Simulation summary

crystal  symmetry  case  method  remark  result  lab value
Ti$_{6}$NO  R$\bar{3}$, #148  -  DFT (r2SCAN)  -  volume per atom 13.7 Å³/atom  -
Y$_{2}$Hf$_{3}$ZrRh$_{6}$  I4mm, #107  -  PET-OMat-S (machine-learned potential)  -  Voigt–Reuss–Hill shear modulus 40.42 GPa; VRH-averaged elastic modulus E 110.2 GPa; elastic constant C$_{11}$ 198.8 GPa; elastic constant C$_{12}$ 94.69 GPa; elastic constant C$_{13}$ 105.0 GPa; elastic constant C$_{33}$ 208.2 GPa  -
Co$_{2}$Au$_{10}$InSn$_{3}$  Cm, #8  antiferromagnetic order between adjacent (110) planes  hybrid DFT (HSE06)  -  DOS within ~0.4 eV of E$_{F}$ 0.245 states/eV per atom; maximum local spin moment 2.005 μB; relative energy (reference: run with ferromagnetic initial moments) 5.04 meV per Co atom  -
K$_{2}$BaMnV$_{2}$O$_{8}$  P$\bar{3}$m1, #164  +2% biaxial strain parallel to (11$\bar{2}$0), zero out-of-plane strain  HSE12  -  maximum local spin moment 4.591 μB  -
URhAl  P$\bar{6}$2m, #189  -  HISS  -  magnetization M 0.74 Bohr magnetons per atom  saturation moment per atom 0.35 μB (single crystal, 2 K, SQUID magnetometry)
3C-carborundum  -  under biaxial strain of +1% in the (111) plane  GW (G0W0@PBE)  -  calculated band gap E$_{g}$ 2.15 eV  unstrained SiC (β (cubic, diamond-type), F-43m): band gap 2.2 eV
TlTiSe$_{2}$  C2/c, #15  -  DFT (r2SCAN)  doubtful  directionally averaged hole effective mass (harmonic mean) 4.158 m_0  -
Nb2NiAl3  P63/mmc  -  DFT (r2SCAN)  -  cell parameter a 5.122 Å; c 7.787 Å; mass density 6.108 g/cm³; average nearest-neighbor distance 2.569 Å  -
UNi$_{2}$B$_{2}$C  I4/mmm, #139  +2.25% axial strain along [110] at fixed cross-section  DFT (PBEsol)  -  magnetization M 0.00 Bohr magnetons per atom  -
Cu$_{5}$Al$_{3}$  P3m1, #156  -  DFT (PBEsol)  doubtful  DOS within ~0.2 eV of E$_{F}$ 0.339 states/eV per atom  -
Sr$_{2}$NiF$_{6}$  P$\bar{3}$m1, #164  -  MN15  -  calculated band gap E$_{g}$ 7.76 eV  -
K$_{2}$GeBr$_{6}$  I4/m, #87  -  PET-OMat-S+D3(BJ) (machine-learned potential)  -  volume per atom 30.6 Å³/atom  -